Simulation summary

Nb2Pd3Se8 (Pbam, #55) was studied in DFT (PBEsol), where its calculated minimum direct band gap equals 0.555 eV. Within HSE06@PBE, Na2O4SnZn (C222_1, #20) (in the unit cell of Na2ZnGeO4) is found to have a calculated minimum direct band gap of 3.598 eV. Within DFT (LDA), BaO7SnTi2 (Imma, #74) is found to have a calculated minimum direct band gap of 1.143 eV. Tl2ClI (Amm2) (-4.5% uniaxial strain along [100]) was studied in WC, where its calculated minimum direct band gap equals 1.692 eV. Within HSEsol, N2PbZr (P3m1, #156) (under 4.5 GPa pressure) is found to have a calculated minimum direct band gap of 1.262 eV. ordered Zr0.5Ti0.5O2 (Cmmm, #65) ((100) plane strained biaxially by -2.4%) was studied in DFT (r2SCAN), where its calculated minimum direct band gap equals 2.840 eV. Experimentally, unstrained Zr0.5Ti0.5O2 (alloy, Pbcn) has a band gap of 3.65 eV (diffuse reflectance at room temperature). As3Ga2In (Imm2, #44) (under 1 GPa pressure) was studied in hybrid DFT (HSE06), where its calculated minimum direct band gap equals 1.053 eV. AlMg4NbO8 (I-4, #82) (shear strain of +3.38% between the [001] and [100] directions) was studied in RPBE, where its calculated minimum direct band gap equals 3.656 eV. LaMg2O6Ta (R-3, #148) ((0001) plane strained biaxially by +2%) was studied in HSE06@PBE, where its calculated minimum direct band gap equals 5.762 eV. Ga3AsP2O12 (C2) (+0.8% biaxial strain in the (100) plane) was studied in HSE06@PBE, where its calculated minimum direct band gap equals 6.027 eV. Within GW (G₀W₀@PBE), hexagonal BN (uniaxial strain ε = -1.6% along [11-20]) is found to have a calculated minimum direct band gap of 5.168 eV. In the lab, BN (hexagonal (h-BN), P63/mmc) shows a smallest direct gap of 6.4 eV (film, 300 K, photocurrent spectroscopy). Within DFT (PBEsol), O2Si (C222_1, #20) ((001) plane strained biaxially by -2%) is found to have a calculated minimum direct band gap of 5.749 eV. In the lab, unstrained O2Si (P42/mnm) shows an optical gap of 8.75 eV (single crystal, 290 K, optical absorption threshold). Within HSEsol+SOC, ScInN2 (R-3m) (+3% uniaxial strain along [0001], other dimensions held) is found to have a calculated minimum direct band gap of 2.986 eV. Within DFT (r2SCAN), Li2NbO6Ta (R-3, #148) is found to have a calculated minimum direct band gap of 3.369 eV. Al2As7B3Ga2 (I-4m2, #119) (uniaxial strain ε = +2.4% along [100]) was studied in DFT (LDA), where its calculated minimum direct band gap equals 0.452 eV. Within HSE06@PBE, ordered GeS0.5Se1.5 (C2, #5) (uniaxial strain ε = -0.8% along [001]) is found to have a calculated minimum direct band gap of 2.693 eV. ordered In0.5Ga0.5P (P3m1, #156) ((0001) plane strained biaxially by -1.5%) was studied in GW (G₀W₀@PBE), where its calculated minimum direct band gap equals 1.569 eV. Experimentally, unstrained In0.5Ga0.5P (alloy, F-43m) has a band gap of 1.92 eV (298 K, totally disordered alloy, near 1:1 Ga:In). Al2GaSb3 (P3m1, #156) was studied in GW (G₀W₀@PBE), where its calculated minimum direct band gap equals 1.006 eV. Within GLLB-SC, Ge2SeSn2Te3 (Pm, #6) is found to have a calculated minimum direct band gap of 0.902 eV. Within DFT (PBEsol), cubic perovskite O3PbSn is found to have a calculated minimum direct band gap of 2.468 eV. Measurements on O3PbSn (Fd-3m) find a band gap of 2.8 eV (powder, UV-vis diffuse reflectance). Within PBE0@PBE, ordered GaSe0.25S0.75 (P3m1, #156) ((0001) plane strained biaxially by -1.6%) is found to have a calculated minimum direct band gap of 3.381 eV. YAgTe2 (P-421m) was studied in HSEsol, where its calculated minimum direct band gap equals 1.483 eV. Within DFT (PBE), an isolated sheet of Al2BeS4 is found to have a calculated minimum direct band gap of 2.076 eV. 2H-CuInO2 (P6_3/mmc, #194) was studied in GW (G₀W₀@PBEsol), where its calculated minimum direct band gap equals 1.889 eV. As2Ga3P (Imm2, #44) was studied in GW (G₀W₀@PBE), where its calculated minimum direct band gap equals 1.786 eV. GeSi5C6 (P3m1) was studied in HSE06@PBE, where its calculated minimum direct band gap equals 3.486 eV. InGa3O6 (R3) was studied in PBEsol+D3(BJ), where its calculated minimum direct band gap equals 2.199 eV. Experiment gives In0.5Ga1.5O3 (alloy, monoclinic beta-Ga2O3 type (dominant), C2/m) a band gap of 4.55 eV (film). AlGaIn2P4 (Cm, #8) ((001) plane strained biaxially by -1%) was studied in HSEsol, where its calculated minimum direct band gap equals 1.996 eV. wurtzite AlN (P63mc) (+0.75% biaxial strain in the (0001) plane) was studied in r2SCAN+D3(BJ), where its calculated minimum direct band gap equals 4.801 eV. In the lab, unstrained AlN (wurtzite, P63mc) shows a band gap of 6.2 eV (298 K). SnSiSe4 (C2) (-3% biaxial strain in the (010) plane) was studied in HSE06@PBE, where its calculated minimum direct band gap equals 1.666 eV. HgMg2SeTe2 (P3m1, #156) (in the unit cell of Cd2HgSeTe2) was studied in WC, where its calculated minimum direct band gap equals 0.754 eV. Within DFT (LDA), As3Mn4Na4P (P4mm, #99) ((100) plane strained biaxially by +1.6%) is found to have a calculated minimum direct band gap of 0.320 eV.